Simulation summary

Cu2GeSe3 (Cc), +0.5% uniaxial strain along [100] / DFT-PBEsol / lattice constant a 6.791 Å / lattice constant b 11.74 Å / lattice constant c 6.811 Å / density 5.668 g/cm³ / mean distance to the nearest neighbour 2.378 Å / shortest distance from Se to its first shell of neighbours 2.372 Å; vs observed: Cu2GeSe3 (Cc): a = 6.77, b = 11.862, c = 6.771 Å (single crystal, 293 K, single-crystal X-ray diffraction, on the paper's own axes); unstrained Cu2GeSe3 (Imm2): density 5.57 g/cm³